Computed values

formula; space group; system; experiment; theory; remark; net spin moment [μB/atom]
Cu2ZnO4; Fd-3m; -; -; HSE12s; -; 0.57
CaMo2O4; #141; -; -; DFT-PBEsol; -; 0.00
BaFe2Se4; I4/m; -; -; DFT-PBEsol; not the ground state; 0.21
Au5Co4In; #123; -; -; DFT (r2SCAN); doubtful: it relaxed to a cell whose proportions differ from the given one's by over 8%; 0.81
CrNaTe2; #164; -; saturation moment per atom = 0.65 μB (single crystal, in a saturating field, 2 K, SQUID magnetometry); hybrid DFT (HSE06); -; 0.75
wolframite nickel tungstate; -; under an applied pressure of 8 GPa; -; sX-LDA; -; 0.33
CoNi3; #139; with the lattice vectors of PtNi3; unstrained Co0.25Ni0.75 (alloy, Fm-3m): saturation moment per atom = 0.89 μB; DFT (r2SCAN); -; 1.08
FeS; P-6m2; at 3 GPa; -; PBEsol+SOC; not the ground state; 1.02
TiCo; P4/mmm; on the lattice of TiIr; -; DFT (LDA); -; 0.00
Ni7Zn3; #12; -; -; DFT (LDA); -; 0.14
CoGeNi3Pt; #156; with the lattice vectors of CoNi3SiGe; -; DFT-PBEsol; -; 0.24
Co2FeMnNi4; #25; biaxially strained by -4.5% in the (001) plane; -; WC; -; 1.36
Co2HfRu2Sc2Ti; #99; [001], [110] shear strain component = +1.12%; -; DFT-PBEsol; -; 0.00
CuF6LiNa; #149; -; -; DFT-PBEsol; -; 0.11
CuNi2; #164; biaxially strained by -0.75% in the (0001) plane; -; LDA (VWN); -; 0.28
BiMnF6; R-3; -; -; DFT-PBEsol; doubtful: it relaxed to a cell whose proportions differ from the given one's by over 8%; 0.50
Sc4FeCo3; P4/mmm; -; -; DFT (r2SCAN); -; 0.28
Ag3Co2Ni; #156; biaxially strained by +1% in the (0001) plane; -; OFR2; -; 0.70
Co5Mo2Rh; #38; biaxially strained by +3% in the (010) plane; -; hybrid DFT (HSE06); -; 1.02
LaMn2Si2N; Cmmm; +1% uniaxial strain along [100]; -; hybrid DFT (HSE06); -; 0.00
CrNa3O4; #121; -; -; DFT (LDA); -; 0.12
AgCo7; #187; -; -; hybrid DFT (HSE06); doubtful: the cell isn't fully relaxed; 1.81
VSn4Se10; P-3m1; -; -; rVV10; -; 0.08
Cu2MnPt; #123; under an applied pressure of 10 GPa; -; HISS; -; 1.19